DFT results

compound & symmetry & expt. & theory & remark & result \\
\hline
PdNiCl6 & R-3 & - & PBEsol+SOC & not the ground state & largest spin moment on one atom 1.236 μB; largest orbital moment on one atom, in size 0.118 μB \\
MnSb2O6 & P-31m & MnSb2O6 (trigonal chiral P321): ordered moment 4.6 μB (for Mn, 2.6 K, neutron powder diffraction) & r2SCAN+SOC & - & largest spin moment on one atom 4.591 μB; largest orbital moment on one atom, in size 0.001 μB \\
BaSrIrNiO$_6$ & F$\bar{4}$3m, No. 216 & - & PBEsol+SOC & - & largest spin moment on one atom 1.638 μB; largest orbital moment on one atom, in size 0.110 μB \\
Sr2CrTaO6 & I4/m & - & PBEsol+U & not the ground state & largest spin moment on one atom 2.754 μB \\